compound & symmetry & case & theory & result & measured \\
\hline
molybdenum phosphide & P-6m2 & (0001) in-plane biaxial strain of +2.4%, no out-of-plane cell relaxation & SevenNet-l3i5 (machine-learned potential) & lowest optical phonon at the zone centre (negative if imaginary) 289.2 cm⁻¹ & - \\
CsLiTa2O6 & P4/mmm & lattice fixed to that of RbLiTa2O6 & PBEsol & lowest optical phonon at the zone centre (negative if imaginary) -211.3 cm⁻¹; mean electronic relative permittivity 5.865 & - \\
anti-Ruddlesden-Popper Ca4Sb2O & - & (001) in-plane biaxial strain of +1.6%, no out-of-plane cell relaxation & PBEsol & lowest optical phonon at the zone centre (negative if imaginary) 76.39 cm⁻¹ & - \\
nitratine (sodium nitrate) & R-3c & (0001) in-plane biaxial strain of +2.4%, no out-of-plane cell relaxation & PBEsol & lowest optical phonon at the zone centre (negative if imaginary) 72.67 cm⁻¹; mean electronic relative permittivity 2.235; long-wavelength refractive index (mean over directions) 1.495; birefringence (extraordinary less ordinary index) -0.226 & unstrained NaNO3 (calcite type, R-3c): size of the birefringence 0.25 (single crystal, optically negative); unstrained NaNO3 (nitratine, R-3c): refractive index 1.5 (at 589 nm, mean refractive index) \\
trigonal tellurium & P3121 & [1-100] axis strained uniaxially by +3% & PBE+D3 & lowest optical phonon at the zone centre (negative if imaginary) 80.24 cm⁻¹ & - \\
Ga4As3P & P-43m & on the lattice of In4As3P & PET-OMat-S+D3(BJ) (machine-learned potential) & lowest optical phonon at the zone centre (negative if imaginary) 81.34 cm⁻¹ & - \\
CdHgSSe & R3m & [0001] axis strained uniaxially by +2.4% & LDA & lowest optical phonon at the zone centre (negative if imaginary) 29.84 cm⁻¹ & - \\
sodium bismuth sulfide & R-3m & ε_biax = +1.6% in the (0001) plane & PBEsol & lowest optical phonon at the zone centre (negative if imaginary) 84.61 cm⁻¹; mean electronic relative permittivity 8.744; long-wavelength refractive index (mean over directions) 2.957 & - \\
Ga2CS & P3m1 & ε_biax = +1% in the (0001) plane & LDA & lowest optical phonon at the zone centre (negative if imaginary) 98.72 cm⁻¹ & - \\
RbNbNCl & P-6m2 & - & MACE-MPA-0 (machine-learned potential) & lowest optical phonon at the zone centre (negative if imaginary) -156.8 cm⁻¹ & - \\
Zn4SnSiO8 & I-4 & ε_biax = -0.5% in the (110) plane & rigid-ion Morse (force field) & lowest optical phonon at the zone centre (negative if imaginary) 93.83 cm⁻¹ & - \\
Na2AuP & Cmcm & [001] axis strained uniaxially by -0.5% & PET-MAD-S 1.6 (machine-learned potential) & lowest optical phonon at the zone centre (negative if imaginary) 56.09 cm⁻¹ & - \\
TiSiO4 & Cmmm & - & rigid-ion Morse (force field) & lowest optical phonon at the zone centre (negative if imaginary) 38.52 cm⁻¹ & - \\
InGa3Al2P6 & Cm & - & GFN1-xTB (tight binding) & lowest optical phonon at the zone centre (negative if imaginary) 50.92 cm⁻¹ & - \\
titanium disulfide & P-3m1 & - & LDA & lowest optical phonon at the zone centre (negative if imaginary) 181.7 cm⁻¹ & - \\
cubic cadmium sulfide & F-43m & [111] axis strained uniaxially by +1% & PBE & lowest optical phonon at the zone centre (negative if imaginary) 215.6 cm⁻¹ & - \\
BaCaTi2O6 & Pmm2 & - & PBE & lowest optical phonon at the zone centre (negative if imaginary) 113.5 cm⁻¹; mean electronic relative permittivity 5.258; long-wavelength refractive index (mean over directions) 2.293 & - \\
Cu3Au-type PtCu3 & - & - & CHGNet 0.3.0 (machine-learned potential) & lowest optical phonon at the zone centre (negative if imaginary) 89.08 cm⁻¹ & - \\
FeCo5Pd2 & P3m1 & - & EAM (force field) & lowest optical phonon at the zone centre (negative if imaginary) 42.60 cm⁻¹ & - \\
ordered Ga0.5Al0.5N & P3m1 & ε_biax = +1% in the (0001) plane & PBEsol & lowest optical phonon at the zone centre (negative if imaginary) 184.2 cm⁻¹; mean electronic relative permittivity 5.173; long-wavelength refractive index (mean over directions) 2.275; birefringence (extraordinary less ordinary index) 0.029 & Ga0.5Al0.5N (alloy, P63mc): electronic permittivity 4.4 (film, in the basal plane, infrared ellipsometry) \\
Mg5HgSe5Te & P3m1 & - & PET-OMat-S (machine-learned potential) & lowest optical phonon at the zone centre (negative if imaginary) 21.26 cm⁻¹ & - \\
ZrGeSiO6 & P2 & - & CHGNet 0.3.0 (machine-learned potential) & lowest optical phonon at the zone centre (negative if imaginary) -57.04 cm⁻¹ & - \\
GeTi2O6 & C2 & - & PBE & lowest optical phonon at the zone centre (negative if imaginary) 75.43 cm⁻¹ & - \\
wurtzite aluminum nitride & - & lattice fixed to that of GaN & PBEsol & lowest optical phonon at the zone centre (negative if imaginary) 233.3 cm⁻¹; mean electronic relative permittivity 4.753; long-wavelength refractive index (mean over directions) 2.180; birefringence (extraordinary less ordinary index) 0.059 & unstrained AlN (P63mc): electronic permittivity 4.6; unstrained AlN (wurtzite, P63mc): refractive index 2.15 (300 K, infrared) \\